Simulation summary

r2SCAN meta-GGA predicts that the (110) Sr5Bi2O2 surface in Ima2, no. 46 has a surface energy σ of 0.61 J m⁻². HSE06 hybrid DFT predicts that cubic HfV2O7 in Pa-3, no. 205 has a calculated bandgap energy of 4.24 eV. HSE06 hybrid DFT predicts that BaMg2Bi2 in P-3m1, no. 164 (remark: with a line 90% as strong at 52 cm⁻¹) has an ω of the strongest Raman mode in HSE06 of 202 cm⁻¹. Boltzmann equation in r2SCAN+rVV10 predicts that MgInAlS4 in I-4, no. 82 has a r2SCAN Boltzmann-transport lattice thermal conductivity anisotropy (highest/lowest direction) at 300 K of 1.34, a lowest directional κL at 300 K (r2SCAN, phonon BTE) of 6.58 W/m-K, a mean relative phonon linewidth at 300 K (dispersion-corrected r2SCAN) of 1.1 % and a κl,avg (300 K, phonon BTE, r2SCAN) of 7.32 W/m-K. r2SCAN meta-GGA predicts that the (021) surface of ScNiCu in Cmcm (no spin) has an E_vac − EF of 3.35 eV. DFT (PBEsol) gives the (10-17) ordered Hf0.5Zr0.5N surface in R-3m, no. 166 a surface energy σ of 2.25 J m⁻². r2SCAN+rVV10 predicts that the (111) chalcopyrite CdSnP2 surface in I-42d, no. 122 (remark: may be polar) has a surface energy σ of 0.93 J m⁻². r2SCAN meta-GGA gives Ni5Sn in C2/m, no. 12 an average volume per atom of 11.9 Å³/atom. r2SCAN meta-GGA gives the (102) SrCaSi surface in Pnma, no. 62 a surface energy σ of 0.79 J m⁻². r2SCAN meta-GGA gives HfGaGe in Cmcm, no. 63 a magnetic moment per atom of 0.00 μB/atom. G0W0 with the Bethe-Salpeter equation (from r2SCAN) predicts that Bi3SbO7 in P-1, no. 2 (remark: estimated for the indirect exciton, with the direct one at 3.63 eV) has a calculated optical energy gap from BSE on top of G0W0 of 3.53 eV. In the lab, Bi3SbO7 (P-1) shows a band gap of 2.71 eV (powder, UV-vis diffuse reflectance). DFT-LDA gives UNi4Al in F-43m a crystallographic density Dx of 10.89 g/cc and an electronic DOS g(EF) of 1.06 per eV per atom. r2SCAN meta-GGA gives HfNbAs in Pnma, no. 62 a bulk modulus B of 172 GPa. r2SCAN+rVV10 predicts that AlSbCl8 in Cmcm, no. 63 has a heat of formation of -1.25 eV per atom. r2SCAN meta-GGA gives orthopyroxene LiScGe2O6 a heat of formation of -2.44 eV per atom. r2SCAN meta-GGA predicts that the (301) surface of Nb2Co in I4/mcm (no spin) has a surface energy σ of 2.79 J m⁻². HSE06 hybrid DFT predicts that Mg2SnGeN4 in I-42m has a calculated bandgap energy of 2.54 eV. HSE06 hybrid DFT gives BaW2O6 in C2/m, no. 12 an average volume per atom of 15.1 Å³/atom. Boltzmann equation in r2SCAN+rVV10 gives NaGaTe2 in I4/mcm, no. 140 an off-diagonal share of the lattice thermal conductivity at 300 K from r2SCAN Boltzmann transport of 10.32 %, a r2SCAN Boltzmann-transport lattice thermal conductivity anisotropy (highest/lowest direction) at 300 K of 3.72, a lowest directional κL at 300 K (r2SCAN, phonon BTE) of 0.56 W/m-K, a ⟨Γ/ω⟩ (phonon BTE, r2SCAN, 300 K) of 5.47 % and a κl,avg (300 K, phonon BTE, r2SCAN) of 1.07 W/m-K. r2SCAN+DMFT at 600 K with a fixed double counting predicts that Fe2CoPt4Cu in P4mm has a relative change in resistivity for a tenfold reduction in the assumed scattering rate of 12 %, a thermoelectric power factor S²σ of the paramagnetic phase at 600 K from DMFT of 0.2 μW/(cm K²) and a κel (DMFT, PM phase, T = 600 K) of 21.5 W/m-K. r2SCAN+rVV10 gives RuMo2Se4 in P-1, no. 2 a κL along a at 300 K (BTE, r2SCAN) of 10.75 W/m-K, a lattice thermal cond. κ_latt ∥ b (T = 300 K, r2SCAN, Boltzmann eq.) of 10.60 W/m-K, a lattice thermal conductivity along the c axis at 300 K (BTE, r2SCAN) of 9.20 W/m-K, a phonon mean free path at 50% cumulative lattice thermal conductivity at 300 K (BTE, r2SCAN) of 156.3 nm, a κL (avg., isotopically pure, 300 K, r2SCAN-BTE) of 10.40 W/m-K and a relative weight of four-phonon processes in the scattering of heat-conducting phonons at 300 K (r2SCAN Boltzmann transport) of 1.7 %. phonons alone in PBEsol, at 300 K gives RhCuGa2 in Cmme an electron mean free path at 300 K of 33.0 nm. r2SCAN meta-GGA predicts that the (001) CaMg2NiGe3 surface in C2/m, no. 12 (NM calculation) has an E_vac − EF of 3.20 eV. r2SCAN meta-GGA gives Y3P2Se in P-3m1, no. 164 a bulk modulus B of 87 GPa. r2SCAN meta-GGA gives the (101) CaRhIn4 surface in Pmma, no. 51 a surface energy σ of 0.89 J m⁻². G₀W₀@r2SCAN (with r2SCAN's spin-orbit coupling added) predicts that AgZn2GaTe4 in Cm has a calculated minimum direct band gap (G0W0+SOC) of 0.54 eV and a calculated offset of the smallest direct gap above the band gap in G0W0 with SOC of 0.00 eV. r2SCAN meta-GGA predicts that zincblende Sn0.5Si0.5 has a bulk modulus B of 64 GPa. r2SCAN+rVV10 predicts that the (110) surface of MgGa2Te4 in I-4 (remark: may be polar) has a surface energy σ of 0.57 J m⁻². DFT (PBEsol) gives the (211) Ti2ZnIn surface in P4/mmm, no. 123 a surface energy σ of 1.83 J m⁻². r2SCAN meta-GGA predicts that Y4Co3Cu in Pmm2, no. 25 has a current spin polarisation (positive for majority spin) of 0.00 %, a lowest Drude plasma frequency in any crystal direction of 1.43 eV, a maximum directional plasma frequency ωp,max of 1.76 eV, a resistivity–mean free path product of 42.1 10⁻¹⁶ Ω m², a ρ0λ along the optimal transport axis of 37.1 10⁻¹⁶ Ω m² and a highest ρλ among the transport axes of 50.5 10⁻¹⁶ Ω m². r2SCAN meta-GGA predicts that Ta5W2 in R-3m, no. 166 has an elastic shear modulus of 80 GPa and a modulus of elasticity in tension of 214 GPa. r2SCANh gives CdAlSbTe in Pca21, no. 29 (remark: without LO-TO splitting) a highest Γ-point phonon frequency of 320 cm⁻¹.